Simulation summary

revPBE+D3(BJ) run on ZnSiN2 [R3m] finished: computed band gap E_g = 0.84 eV
PBEsol run on trigonal SrMg2N2 [P-3m1], -1.6% uniaxial deformation along [11-20] finished: strain energy per atom = 2.018 meV/atom, uniaxial tensile stress (negative in compression) = -2.789 GPa
r2SCAN run on CsCl-type TiRu, external pressure of 6 GPa finished: mean atomic volume = 14.1 Å³/atom [expt.: TiRu (Pm-3m) at ambient pressure: volume = 14.42 Å³/atom (diffraction)]
PBE0@PBE run on Nowotny–Juza LiZnN, (111) plane strained biaxially by +3% (remark: doubtful: a single step from semilocal orbitals may not be sound here) finished: computed band gap E_g = 2.09 eV [expt.: unstrained LiZnN (F-43m): band gap = 1.98 eV (photoacoustic spectroscopy)]
PBEsol run on rock-salt HfC [Fm-3m] finished: Poisson's ratio from the Hill-averaged bulk and shear moduli = 0.200, isotropic aggregate V_P = 6.278 km s⁻¹, transverse wave speed c_T in a polycrystalline solid = 3.844 km s⁻¹, Debye temperature Θ_D from the average sound velocity = 548.7 K [expt.: Poisson's ratio = 0.18 (298 K), Debye temperature = 552 K (NaCl type, from elastic constants)]
PET-OMAD-S (machine-learned potential) run on cubic diamond (C), -0.8% uniaxial deformation along [001] finished: mean atomic volume = 5.6 Å³/atom [expt.: unstrained C (Fd-3m): volume = 5.67 Å³/atom (283 K, diffraction)]
PBE run on cubic Mg2Si [Fm-3m] finished: Voigt–Reuss–Hill shear modulus = 45.62 GPa, isotropic Young's modulus in the Voigt–Reuss–Hill (VRH) scheme = 106.8 GPa, C11 = 116.2 GPa, C12 = 22.93 GPa, C44 = 44.95 GPa [expt.: shear modulus = 47.6 GPa (single crystal, isotropic average of measured single-crystal elastic constants), Young's modulus = 120 GPa (antifluorite), C11 = 121 GPa, C12 = 22 GPa, C44 = 46 GPa]
PBEsol run on CaMgGe [F-43m] finished: transverse wave speed c_T in a polycrystalline solid = 3.183 km s⁻¹, Debye temperature Θ_D from the average sound velocity = 357.6 K
PBE run on AlN finished: harmonic mean of the directional hole effective masses = 0.651 m₀
PBEsol run on tetragonal Li2CaGeO4 [I-42m] (remark: without LO-TO splitting) finished: maximum zone-center phonon frequency (no LO-TO splitting) = 702 cm⁻¹
LDA run on rhombohedral CuAl [R-3m] finished: density of electronic states g(E) within roughly 0.2 eV on either side of the Fermi level = 0.303 states/eV per atom
PBEsol run on MoSiC2 [P-4m2] finished: density of electronic states g(E) within roughly 0.2 eV on either side of the Fermi level = 0.674 states/eV per atom, average Fermi velocity = 3.856 10⁵ m/s, Voigt–Reuss–Hill shear modulus = 56.29 GPa, isotropic Young's modulus in the Voigt–Reuss–Hill (VRH) scheme = 155.4 GPa, C11 = 317.7 GPa, C12 = 121.8 GPa
PET-OMat-S (machine-learned potential) run on tetragonal Ga3NP2 [I-4m2], (001) plane strained biaxially by +0.75% finished: lattice thermal conductivity at 300 K, averaged over x, y and z = 24.44 W/(m·K), in-plane (⊥ c) lattice thermal conductivity at 300 K = 26.05 W/(m·K), mean κ_lat of the monoisotopic crystal at T = 300 K = 25.05 W/(m·K)
WC run on B2 LaAg finished: mean atomic volume = 26.5 Å³/atom [expt.: volume = 26.58 Å³/atom (diffraction)]
r2SCAN run on CaO, external pressure of 20 GPa finished: mean atomic volume = 12.2 Å³/atom [expt.: CaO (Fm-3m) at ambient pressure: volume = 13.92 Å³/atom (300 K, diffraction)]
PBEsol run on tetragonal Cu2RhPt [P4mm] finished: ⟨ρλ⟩ (orientational average) = 7.084 10⁻¹⁶ Ω m², resistivity–mean free path product in the basal plane = 6.029 10⁻¹⁶ Ω m², ρλ product along [001] = 10.89 10⁻¹⁶ Ω m², Poisson's ratio from the Hill-averaged bulk and shear moduli = 0.333, isotropic aggregate V_P = 4.918 km s⁻¹, transverse wave speed c_T in a polycrystalline solid = 2.462 km s⁻¹
HSE06@PBE run on tetragonal LiGaO2 [I41/amd] finished: computed band gap E_g = 5.07 eV [expt.: LiGaO2 (Pna21): band gap = 5.2 eV]
PBEsol run on rhombohedral ZrTiC [R3m] finished: C13 = 72.14 GPa, C33 = 205.0 GPa, C44 = 60.48 GPa, Poisson's ratio from the Hill-averaged bulk and shear moduli = 0.252, isotropic aggregate V_P = 6.514 km s⁻¹, transverse wave speed c_T in a polycrystalline solid = 3.752 km s⁻¹
EAM (force field) run on TaMo2 [I4/mmm] finished: bulk modulus K = 238 GPa
PBEsol run on Fe3Ag [Pm-3m] finished: Poisson's ratio from the Hill-averaged bulk and shear moduli = 0.345, isotropic aggregate V_P = 5.369 km s⁻¹, transverse wave speed c_T in a polycrystalline solid = 2.610 km s⁻¹, Debye temperature Θ_D from the average sound velocity = 375.4 K
r2SCAN run on orthorhombic WMoSi4 [Cmmm] finished: bulk modulus K = 226 GPa
PBEsol run on Nb2AlC MAX phase [P63/mmc], +2.4% uniaxial deformation along [0001] finished: a-axis length = 3.071 angstrom, c-axis length = 14.18 angstrom, ρ = 6.446 g/cm3, average nearest-neighbor distance ⟨d_NN⟩ = 2.353 angstrom, distance from carbon to the closest atom in its first coordination shell = 2.171 angstrom, longest C bond length in the first coordination shell = 2.171 angstrom [expt.: unstrained Nb2AlC (MAX phase, P63/mmc): a = 3.1, c = 13.8 Å; unstrained Nb2AlC (P63/mmc): density = 6.34 g/cm³ (polycrystal)]
PBE run on ZnO, (0001) plane strained biaxially by +1.2% finished: mean atomic volume = 12.4 Å³/atom [expt.: unstrained ZnO (P63mc): volume = 11.90 Å³/atom (293 K, diffraction)]
r2SCAN run on Cu3Au-type PtCu3, +2.4% uniaxial deformation along [001] (remark: without LO-TO splitting) finished: maximum zone-center phonon frequency (no LO-TO splitting) = 233 cm⁻¹
rVV10 run on cubic NbW7 [Im-3m] finished: density of electronic states g(E) within roughly 0.2 eV on either side of the Fermi level = 0.440 states/eV per atom
AM05 run on B2 PdCu [Pm-3m] (remark: without LO-TO splitting) finished: maximum zone-center phonon frequency (no LO-TO splitting) = 224 cm⁻¹
HSE06@PBE run on tetragonal Al2PAs [P-4m2], (001) plane strained biaxially by -1% finished: computed E_g^dir = 2.162 eV
PET-OMat-S (machine-learned potential) run on trigonal InAl2As3 [P3m1] finished: mean atomic volume = 25.4 Å³/atom
PBEsol run on BeZnSeTe [R3m], +1% uniaxial strain along [0001] finished: C33 = 125.7 GPa, C44 = 29.51 GPa, strain energy per atom = 0.704 meV/atom, uniaxial tensile stress (negative in compression) = 1.148 GPa, Poisson's ratio from the Hill-averaged bulk and shear moduli = 0.266, isotropic aggregate V_P = 4.536 km s⁻¹
PBEsol run on trigonal Zr2P2S [P-3m1] (remark: doubtful: it relaxed to a cell whose proportions differ from the given one's by over 8%) finished: mean atomic volume = 17.6 Å³/atom
PBEsol run on NiAs-type TiAs [P63/mmc] (remark: doubtful) finished: average Fermi velocity = 2.729 10⁵ m/s
PBEsol run on 2H-ZnS, (0001) plane strained biaxially by -1% finished: mean atomic volume = 18.9 Å³/atom [expt.: unstrained ZnS (P63mc): volume = 19.81 Å³/atom (diffraction)]